Calculated properties

Compound; Symmetry; System; Functional; Remark; Volume [Å³ per atom]; measured
SnSi4Ge5; I-4m2; -1% uniaxial strain along [110]; PET-MAD-S 1.6 (machine-learned potential); -; 22.7; -
ordered ZnS0.5Se0.5; R3m, no. 160; -; r2SCAN; -; 21.1; -
BaPbTi2O6; P4/mmm, no. 123; -; PET-MAD-S 1.6 (machine-learned potential); -; 12.4; -
MoSeTe; P-6m2, no. 187; +2% biaxial strain in the (0001) plane; LDA; -; 22.6; -
Cs2PtCl6; Fm-3m; -1.5% uniaxial strain along [001]; PBE; -; 32.8; unstrained Cs2PtCl6 (Fm-3m): volume 29.35 Å³/atom (diffraction)
CoPd; P-6m2, no. 187; +0.75% uniaxial strain along [0001]; MACE-MPA-0 (machine-learned potential); -; 13.5; -
KSrFe4As4; C2/m; -; PBEsol; -; 18.1; -
K3TaNb2O9; P4mm, no. 99; -; PET-OMat-S (machine-learned potential); -; 13.5; -
Co2AgCu2; R-3m; -; MACE-MPA-0 (machine-learned potential); -; 12.9; -
ScCu2InO4; C2/m, no. 12; -4.5% biaxial strain in the (010) plane; SevenNet-l3i5 (machine-learned potential); -; 13.1; -
ScMn2SbO6; Fm-3m, no. 225; -; PBE; not the ground state; 12.7; -
PbSn; Pm-3m, no. 221; -; r2SCAN; -; 29.3; -